* Al6N3AsP2 (P31m): RPBE+D3 (remark: doubtful: it includes the strain energy of another functional's geometry) ΔH$_{mix}$ relative to Al$_{2}$NP (P3m1) and Al$_{2}$NAs (P3m1) 0.685 meV per atom
* Sc2AlN3 (I4/mmm): DFT (PBE) volume 10.6 Å³ per atom
* LiZn$_{3}$ (P6$_{3}$/mmc): DFT-LDA calculated E$_{gap}$ 0.00 eV
* ordered Ba$_{0.5}$Sr$_{0.5}$Hf$_{0.5}$Ti$_{0.5}$O$_{3}$ (Pmmm): MACE-MPA-0 (machine-learned potential) G$_{VRH}$ 98.01 GPa, VRH-averaged elastic modulus E 245.5 GPa, max. Γ phonon freq. (computed cell) 751.8 cm^-1, polycrystalline Poisson's ratio ν (Hill average) 0.252, longitudinal wave velocity of the polycrystalline aggregate 6.653 km/s, S-wave velocity of the polycrystalline material 3.829 km/s
* AgBiMo2O8 (I-4): PBEsol+U (remark: doubtful) directionally averaged hole effective mass (harmonic mean) 7.180 m_e
* RbAuI$_{2}$Br (P$\bar{1}$): HSEsol (remark: doubtful: it includes the strain energy of another functional's geometry) ΔH$_{mix}$ relative to RbAuI$_{3}$ (C2/m) and RbAuBr$_{3}$ (C2/m) 5.201 meV per atom
* TiC (P6$_{3}$/mmc): DFT-LDA D(E) averaged from about 0.4 eV below to about 0.4 eV above E$_{F}$ 0.141 states/eV per atom
* pyrite IrO$_{2}$: DFT (PBEsol) D(E) averaged from about 0.4 eV below to about 0.4 eV above E$_{F}$ 0.610 states/eV per atom
* SiC (Iba2): GFN1-xTB (tight binding) mixing energy relative to Si and C in the Ia$\bar{3}$ structure 186.3 meV per atom
* ordered Ge$_{0.0625}$Si$_{0.9375}$ (Amm2), neutral silicon vacancy (V$_{Si}$) (site 4 of 8), 32-atom supercell, Ge-rich conditions: DFT (PBEsol) E$_{form}$ 3.34 eV
* β-Si$_{3}$N$_{4}$, (0001) surface, 7.3 Å thick film: PET-MAD-S 1.6+D3(BJ) (machine-learned potential) E$_{surf}$ 3.24 J m⁻²; vs experiment: Si3N4 (phase not stated): mean surface energy = 1.8 J/m² (clean powder surface)
* ordered KTa$_{0.5}$Nb$_{0.5}$O$_{3}$ (Fm$\bar{3}$m), neutral oxygen vacancy (V$_{O}$), vs. pure elements, 30 atoms/cell: MACE-MPA-0 (machine-learned potential) E$_{form}$ 4.79 eV
* L10 FePd (P4/mmm), (110) surface, 9.4 Å film: DFT (r2SCAN) D(E) averaged from about 0.2 eV below to about 0.2 eV above E$_{F}$ 0.678 states/eV per atom, electron spin polarization in an energy window around E$_{F}$ -67.30 %, highest spin magnetic moment among all atomic sites 3.338 μ_B
* ordered Al$_{0.75}$Ga$_{0.25}$P$_{0.5}$As$_{0.5}$ (Fmm2): GFN1-xTB (tight binding) volume 21.8 Å³ per atom
* Ca$_{2}$CuO$_{2}$Br$_{2}$ (I4/mmm), 2D sheet, 3-layer stack: r²SCAN+D3(BJ) vacuum work function 5.50 eV
* Cu$_{2}$Sb (P4/nmm), (0 0 1) surface, 12.3 Å thick film: DFT (PBE) D(E) averaged from about 0.2 eV below to about 0.2 eV above E$_{F}$ 0.399 states/eV per atom
* Ga5AlP2As4 (Pm), Ge substituting for As (site 2 of 4), 12.5% Ge: DFT (PBEsol) unit-cell parameter a 6.824 Å, cell length b 3.946 Å, lattice constant c 9.738 Å, mean distance between the dopant and its 4 nearest neighbours 2.418 Å, volumetric strain based on volume per atom 0.056 %
* ordered PdGe$_{0.5}$Si$_{0.5}$ (P2$_{1}$): PW91 D(E) averaged from about 0.2 eV below to about 0.2 eV above E$_{F}$ 0.295 states/eV per atom
* alpha-quartz SiO2 (P3221), (0001) surface, 9.2 Å film: HSEsol calculated lowest direct band-gap energy E$_{dir}$ 5.229 eV; vs experiment: bulk SiO2 (P42/mnm): optical gap = 8.75 eV (single crystal, 290 K, optical absorption threshold)
* orthorhombic PdSe$_{2}$ (Pbca), (1 0 0) surface, 6.3 Å thick film: DFT (PBE) D(E) averaged from about 0.2 eV below to about 0.2 eV above E$_{F}$ 0.250 states/eV per atom
* MnP-type IrSi, (0 0 1) surface, 12.5 Å thick film: DFT (PBE) (remark: doubtful: it includes the strain energy of another functional's geometry) E$_{surf}$ 2.41 J m⁻²
* Nb3CN2 (Amm2): DFT (r2SCAN) volume 11.7 Å³ per atom
* wurtzite ZnSe (P63mc), (11-20) surface, 4.0 Å film: DFT (PBEsol) calculated E$_{gap}$ 2.76 eV; vs experiment: bulk ZnSe (wurtzite, P63mc): band gap = 2.8 eV (300 K, direct)
* B-Nb2O5 (C2/c), N substituting for O (next to 3 Nb), 1 in 20: HSE06@PBE calculated E$_{LUMO}$ − E$_{HOMO}$ 2.483 eV, total spin moment per cell 1 μ_B, highest spin magnetic moment among all atomic sites 0.260 μ_B